1. HgZn2Te3 [P63mc]: r2SCAN meta-GGA elastic constant C13 26.66 GPa, elastic constant C33 92.76 GPa, elastic constant C44 16.55 GPa, Poisson's ratio (Hill average) 0.310, longitudinal speed of sound in a polycrystal 3.344 km/s, transverse speed of sound in a polycrystal 1.754 km/s
2. HfPtS2Te2 [Pm], (001)-plane biaxial strain: +1%: rev-vdW-DF2 longest distance from S to its first shell of neighbours 2.620 Å, strain normal to the (001) plane -1.092 %
3. GaB5N5As [P3m1]: PET-OMat-S (machine-learned potential) (remark: doubtful: it includes the strain energy of another functional's geometry) formation energy -0.28 eV per atom
4. osmium diantimonide [Pnnm], -1% [100] uniaxial strain: PET-OMat-S (machine-learned potential) volume 22.1 Å³ per atom [observed: unstrained OsSb2 (Pnnm): volume 20.95 Å³/atom (diffraction)]
5. Rb2AgSb [Cmcm], (100)-plane biaxial strain: -0.8%: HSE06@PBE theoretical smallest direct gap 1.862 eV
6. LaAgTi2O6 [P4/mmm]: r2SCAN meta-GGA (remark: doubtful: it includes the strain energy of another functional's geometry) formation energy -3.06 eV per atom
7. ordered Li2Sn0.5Si0.5P2 [Amm2], under 3 GPa pressure: DFT (PBE) density of states within about 0.2 eV of the Fermi level 0.214 states/eV per atom
8. ordered GaAs0.5Sb0.5 [Pmm2], (100)-plane biaxial strain: -2.4%: DFT (PBE) lattice constant a 4.300 Å, lattice constant b 12.45 Å, lattice constant c 5.809 Å, density 5.385 g/cm³, mean distance to the nearest neighbour 2.516 Å, shortest distance from As to its first shell of neighbours 2.462 Å
9. manganese titanate-II, (0001)-plane biaxial strain: -2.25%: DFT (PBEsol) lattice constant a 5.002 Å, lattice constant c 14.15 Å, density 4.899 g/cm³, mean distance to the nearest neighbour 1.911 Å, shortest distance from Mn to its first shell of neighbours 2.021 Å, longest distance from Mn to its first shell of neighbours 2.161 Å [observed: unstrained MnTiO3 (LiNbO3 structure (MnTiO3-II), R3c): density 4.68 g/cm³; unstrained MnTiO3 (R3c): a = 5.205, c = 13.7 Å]
10. ZrPdCo2Si4 [Pm], under 8 GPa pressure: DFT (PBE) density of states within about 0.2 eV of the Fermi level 0.407 states/eV per atom
11. AuCuSn2 [P3m1], (0001)-plane biaxial strain: -3.6%: r2SCAN meta-GGA volume 19.9 Å³ per atom
12. SrCaScIrO6 [F-43m]: vdW-DF2 density of states within about 0.2 eV of the Fermi level 0.568 states/eV per atom, largest spin moment on one atom 0.002 μB
13. ordered Sn0.5Ge0.5 [Imm2], +1.2% [010] uniaxial strain: r2SCAN meta-GGA longest distance from Sn to its first shell of neighbours 2.789 Å, mean transverse strain -0.279 %
14. AgCuCl2 [R3m], under 1.5 GPa pressure: DFT (PBE) lattice constant a 3.859 Å, lattice constant c 20.76 Å, density 4.507 g/cm³, mean distance to the nearest neighbour 2.360 Å
15. AlBN2 [P3m1], (0001)-plane biaxial strain: -1%: DFT (PBEsol) volume 8.0 Å³ per atom
16. tungsten trioxide [Pm-3m], -2% [110] uniaxial strain: revPBE theoretical smallest direct gap 1.612 eV [observed: unstrained WO3 (P21/c): smallest direct gap 3.5 eV (direct optical gap, photoelectrochemical)]
17. In2AlP3 [P-3m1]: vdW-DF-cx volume 19.6 Å³ per atom
18. PdNiSi2 [P21/m]: r2SCAN meta-GGA density of states within about 0.2 eV of the Fermi level 0.306 states/eV per atom
19. TlAsO4 [I-4]: PBE+D3 (remark: doubtful: it includes the strain energy of another functional's geometry) formation energy -0.93 eV per atom
20. NbMoS4 [P-6m2]: PBE+D3(BJ) volume 18.0 Å³ per atom
21. Mg2PbPBr3 [P4/mmm]: PET-OMAD-S (machine-learned potential) volume 26.0 Å³ per atom
22. Ca2ZrHfO6 [Fm-3m], on the lattice of Sr2ZrHfO6: r2SCAN meta-GGA mean electron effective mass 0.54 electron masses
23. ordered Sn0.5Si0.5O2 [Cc]: HSE06@PBE theoretical band gap 4.87 eV
24. TiVNbN3 [P3m1]: r2SCAN meta-GGA volume 9.6 Å³ per atom